Calculated properties

β-tin Ge was studied in WC, where its DOS near E$_{F}$ (about ±0.2 eV) equals 0.391 states/eV per atom and its mean Fermi speed equals 13.49 10⁵ m/s. CuPt-ordered Ga$_{0.5}$Al$_{0.5}$As in R3m (+1.5% uniaxial strain along [0001], other dimensions held) was studied in GFN1-xTB (tight binding), where its elastic strain energy equals 1.742 meV/atom and its uniaxial stress (+ tensile, − compressive) equals 1.595 GPa. Bi1 Fe1 O3 in P4mm (at 3 GPa) was studied in HSE06, where its calculated E$_{gap}$ equals 3.4 eV. Within PBE, Ge4 Pb1 Si3 in P3m1 is found to have a DOS near E$_{F}$ (about ±0.2 eV) of 0.142 states/eV per atom. Ag2 Au1 I3 in Cmcm was studied in vdW-DF-C09 (remark: doubtful: it relaxed to a cell whose proportions differ from the given one's by over 8%), where its ΔE$_{f}$ equals -0.4 eV atom⁻¹. Within PBEsol, a nanosheet of Pb1 Se1 (-2% biaxial strain in its plane) is found to have a CBM depth below vacuum of 3.1 eV. Within optB88-vdW, ZrMoP in P-62m is found to have a Fermi-level density of states of 0.436 states/eV per atom. Cs1 I1 in Fm$\bar{3}$m (-1.5% biaxial strain in the (001) plane) was studied in r²SCAN, where its hole eff. mass (directional harmonic avg.) equals 1.272 m_0, its elastic strain energy equals 2.535 meV/atom and its mean in-plane normal stress in the tension-positive convention equals -0.442 GPa. Rh1 Ru11 in Amm2 was studied in PET-OMat-S (machine-learned potential), where its modulus of rigidity (Hill average) equals 173.8 GPa, its Hill-averaged Young's modulus equals 435.2 GPa, its Poisson's ratio ν$_{H}$ in the Hill approximation equals 0.252, its aggregate compressional wave velocity V$_{P}$ equals 6.557 km/s, its transverse wave speed c$_{T}$ in a polycrystalline solid equals 3.775 km/s and its θ$_{D}$ from the mean sound velocity equals 520.5 K. In2GaP3 in I-4m2 (-2% biaxial strain in the (110) plane) was studied in WC, where its calculated minimum direct band gap equals 0.802 eV. Within optB86b-vdW, In1 Nb1 S4 in P$\bar{6}$m2 (+2% uniaxial strain along [11-20]) is found to have a DOS near E$_{F}$ (about ±0.2 eV) of 1.003 states/eV per atom. In experiments on AlN (hexagonal), the band gap is 6.2 eV (300 K, direct). Within HSE06, AlN in Pa-3 is found to have a calculated E$_{gap}$ of 3.5 eV. In experiments on Ag2HgI4 (I-4), the band gap is 2.45 eV (nanostructure, diffuse reflectance). β-Ag$_{2}$HgI$_{4}$ (+1.2% biaxial strain in the (001) plane) was studied in GLLB-SC, where its calculated minimum direct band gap equals 2.214 eV. Within LDA, orthorhombic MgSiN2 in Pna21 is found to have a ΔE$_{f}$ of -1.5 eV atom⁻¹. In the lab, Mg1 O3 Ti1 (R-3) shows a formation enthalpy of -1576.2 kJ/mol. Mg1 O3 Ti1 in P4mm was studied in r2SCAN+D3(BJ)-ATM, where its ΔE$_{f}$ equals -3.0 eV atom⁻¹. Al2 C3 Hf5 in R$\bar{3}$m (+1% biaxial strain in the (0001) plane) was studied in PBE, where its DOS near E$_{F}$ (about ±0.2 eV) equals 0.267 states/eV per atom, its elastic strain energy equals 3.206 meV/atom and its mean in-plane normal stress in the tension-positive convention equals 3.425 GPa. In experiments on Ba2 Cu1 O6 W1 (I4/m), a = 5.564, c = 8.636 Å (diffraction). Within PBEsol, Ba2 Cu1 O6 W1 in I4/m is found to have a ρ of 7.752 g cm⁻³, a mean distance to the closest neighbouring atom of 2.101 Å, a lattice parameter a of 5.524 Å, a c of 8.676 Å and an average of the 6 shortest interatomic distances from the Cu site of 2.122 Å. Within PBE+D3(BJ), ordered W$_{0.5}$Mo$_{0.5}$Se$_{1.5}$Te$_{0.5}$ in P3m1 (-3% uniaxial strain along [1-100]) is found to have an atomic volume of 20 Å3/atom. ordered Ta$_{0.5}$Nb$_{0.5}$P in Imm2 was studied in PBEsol, where its lattice parameter a equals 3.309 Å, its cell parameter along the b axis equals 3.323 Å, its c equals 11.30 Å, its ρ equals 8.975 g cm⁻³ and its mean distance to the closest neighbouring atom equals 2.515 Å. Ir1 Rh1 in P$\bar{3}$m1 was studied in MACE-MPA-0 (machine-learned potential), where its ΔE$_{f}$ equals 0.0 eV atom⁻¹. Within B3LYP, Mo1 Se1 Te1 in P$\bar{6}$m2 (-2% biaxial strain in the (0001) plane) is found to have a calculated minimum direct band gap of 1.599 eV. Within r²SCAN, Er2 Fe2 O7 Sr1 in I4/mmm (remark: 4f levels left out) is found to have a calculated band gap on the k-point mesh, which may exceed the true gap (0 if below 0.1 eV) of 1.72 eV. Within PW91, Al1 Ga2 N3 in P3m1 (+3% uniaxial strain along [11-20], other dimensions held) is found to have an electron effective mass m* of 0.18 m_0. Al1 B1 Ga2 N4 in Pm was studied in LDA (remark: doubtful), where its hole eff. mass (directional harmonic avg.) equals 0.565 m_0. Al2 N1 P1 in P3m1 was studied in LDA, where its modulus of rigidity (Hill average) equals 51.26 GPa, its Hill-averaged Young's modulus equals 134.4 GPa, its C11 equals 174.7 GPa, its C12 equals 96.00 GPa, its C13 equals 72.11 GPa and its C33 equals 241.6 GPa. BaSr3Co4F16 in Cm was studied in PBE+U, where its ΔE$_{f}$ equals -3.3 eV atom⁻¹. Within PBE, a nanosheet of Hf1 S2 Se1 Sn2 Te3 (-1% biaxial strain in its plane) is found to have a mean distance to the closest neighbouring atom of 2.676 Å, a z$_{max}$ − z$_{min}$ of the atomic positions of 3.612 Å, a distance from tin to the closest atom in its first coordination shell of 2.595 Å and a first-shell Sn bond distance (max.) of 3.044 Å. Experimentally, Ni3Sn4 (C2/m) at ambient pressure has a volume of 17.86 Å³/atom (diffraction). Within PBE, Ni3Sn4 in C2/m (at 1.5 GPa) is found to have an atomic volume of 18 Å3/atom. Within MACE-MPA-0 (machine-learned potential), Al1 O6 Si2 in C222 (-1% biaxial strain in the (001) plane) is found to have an elastic strain energy of 0.646 meV/atom and a mean in-plane normal stress in the tension-positive convention of -0.650 GPa. SnSiGe2 in R3m (+2% biaxial strain in the (0001) plane) was studied in PBE, where its atomic volume equals 27 Å3/atom. Within r²SCAN, MoReTe4 in P-6m2 is found to have a spin polarization P close to the Fermi level of 76.44 %. A nanosheet of Se1 Sn1 Te1 was studied in LDA, where its lowest ω$_{opt}$(Γ) (< 0 if imaginary) equals 82.32 cm^-1.